First-principles data

- CaZnNF (P4/nmm): HSE06 average volume per atom 13 A^3/atom
- RbHgCl2 (Cmmm): r2SCAN+rVV10 average volume per atom 37 A^3/atom
- Tl5Te3 (I4/mcm): r2SCAN+rVV10 average volume per atom 32 A^3/atom; vs experiment: volume 31.37 Å³/atom (diffraction)
- La4Lu (I4/m): r²SCAN average volume per atom 36 A^3/atom
- ScMoO4 (P-1): r2SCAN+rVV10 average volume per atom 11 A^3/atom
- Sc2SnC MAX phase: r2SCAN+rVV10 average volume per atom 18 A^3/atom
- hafnium monohydride (P-3m1): PBEsol average volume per atom 12 A^3/atom
- Mg2ScO2N (I4/mmm): r²SCAN average volume per atom 10 A^3/atom